First-principles data

formula & symmetry & system & method & remark & result & experiment \\
\hline
CsTlF$_2$(1 1 0) surface & P2$_1$/m, No. 11 & - & r2SCAN+rVV10 & perhaps lowered by a distortion & surface energy σ 0.29 J/m2 & - \\
ThTeF$_2$ & Pmmn, No. 59 & gap: HSE06, wavelength: 500, thickness: 500 & r2SCAN+D4 with independent particles and HSE06's gap, where absorption reaches 1 per μm & by direct transitions alone, 0.15 eV above the indirect gap & E(α = 1 μm⁻¹) 2.26 eV & - \\
RaPaN2 & R-3m & (0001) surface & DFT-r2SCAN & - & surface energy σ 0.53 J/m2 & - \\
MoMnP & Pnma & - & DFT-r2SCAN & - & calculated band gap E$_g$ 0.00 eV & - \\
Y$_3$Ni$_2$PdTl$_3$ & P-6, No. 174 & - & DFT-r2SCAN & - & total magnetic moment per atom 0.00 μB/atom & - \\
spinel MgRh$_2$O$_4$(2 1 1) surface & - & - & r2SCAN+rVV10 & - & surface energy σ 2.24 J/m2 & - \\
BaCo2Ge2 & I4/mmm & - & DFT-PBE & - & volumetric mass density 6.70 g/cm3; energy above the convex hull of competing phases -40 meV atom⁻¹; cohesive energy of the solid 4.26 eV atom⁻¹; N(E$_F$) 0.36 per eV per atom & - \\
ZnTe, doped with 10^19.3 cm⁻³ P, grown at 1000 °C with anion share 0 and 10^0 bar of hydrogen & - & - & r2SCAN & in holes, at the solubility limit & log₁₀(doping limit/cm⁻³) 20.34 & - \\
TaW$_6$Mo$_2$As & P4/nmm, No. 129 & - & DFT-r2SCAN & - & ΔH$_f$ -0.07 eV atom⁻¹ & - \\
Nb$_3$Rh$_2$In$_2$ & I4/mmm, No. 139 & - & r2SCAN+rVV10 & - & ΔH$_f$ -0.20 eV atom⁻¹ & - \\
MoSe2: monolayer MoSe2 with 1 F, 1 Mo and 1 O added, and 1 Se removed, structure 80d7d1 & - & - & DFT-r2SCAN & - & energy relative to the initial configuration -5.86 eV & - \\
TlGaO2 & R32 & (0001) surface & r2SCAN+rVV10 & - & ionisation energy I at the semilocal level 5.66 eV; electron affinity χ from a semilocal functional 2.85 eV & - \\
GaAs containing 10^19.15 Be atoms/cm³, grown at 1000 °C and anion richness 0.3 (0 = anion-poor, 1 = anion-rich) & - & - & r2SCAN & in holes, at the solubility limit & log₁₀(doping limit/cm⁻³) 20.51 & - \\
Cs$_2$BaAu$_3$Sn$_2$ & R-3m, No. 166 & spin polarisation off & DFT-PBE & - & volumetric mass density 6.59 g/cm3; cohesive energy of the solid 2.76 eV atom⁻¹; N(E$_F$) 0.95 per eV per atom & - \\
PdAgZn$_2$ & Fm-3m, No. 225 & - & DFT-r2SCAN & - & volumetric mass density 9.78 g/cm3; energy above the convex hull of competing phases 34 meV atom⁻¹; cohesive energy of the solid 2.78 eV atom⁻¹; N(E$_F$) 0.29 per eV per atom & - \\
scheelite-type HfSiO4 & I41/a & P on Si's site & the study of a defect in HSE06 (on r2SCAN's structures) & - & HSE06 donor transition level of the dopant below the conduction-band minimum 1.03 eV; defect acceptor charge transition level (CTL) relative to E$_V$ from the HSE06 hybrid functional 5.70 eV; depth of the deepest CTL from the closest band edge (HSE06 hybrid functional) 1.03 eV & - \\
SrOsO$_5$ & P2$_1$2$_1$2$_1$, No. 19 & - & r2SCAN+rVV10 & - & volumetric mass density 6.50 g/cm3; energy above the convex hull of competing phases -5 meV atom⁻¹; cohesive energy of the solid 5.30 eV atom⁻¹ & - \\
K2SrCl4 & I-42d & - & DFT-r2SCAN & - & ΔH$_f$ -2.49 eV atom⁻¹ & - \\
half-Heusler HfPdSn(1 0 0) surface & - & - & r2SCAN+rVV10 & may be polar & surface energy σ 2.07 J/m2 & - \\
H–Si–CH2–Si–CH3 dimers at +0.5% strain & - & - & r2SCAN ΔSCF with a full core hole & - & Si 2p binding energy shift of the right atom 0.61 eV & - \\
ordered Na$_2$Ba$_{0.5}$Sr$_{0.5}$O$_2$ & P-3m1, No. 164 & - & DFT-r2SCAN & - & calculated band gap E$_g$ 3.42 eV & - \\
α-sodium metavanadate & C2/c, No. 15 & - & DFT-HSE06 & - & calculated smallest direct band-gap energy E$_g$,dir 4.90 eV & band gap 3.1 eV (powder, 295 K, diffuse reflectance) \\
BaTeI & C2/m & - & rev-vdW-DF2 & - & total magnetic moment per atom 0.00 μB/atom & - \\
Gd$_3$Sc$_3$IrPd$_2$ & P-62m, No. 189 & - & DFT-r2SCAN & - & volumetric mass density 8.15 g/cm3; energy above the convex hull of competing phases 20 meV atom⁻¹; cohesive energy of the solid 5.07 eV atom⁻¹; N(E$_F$) 0.59 per eV per atom & - \\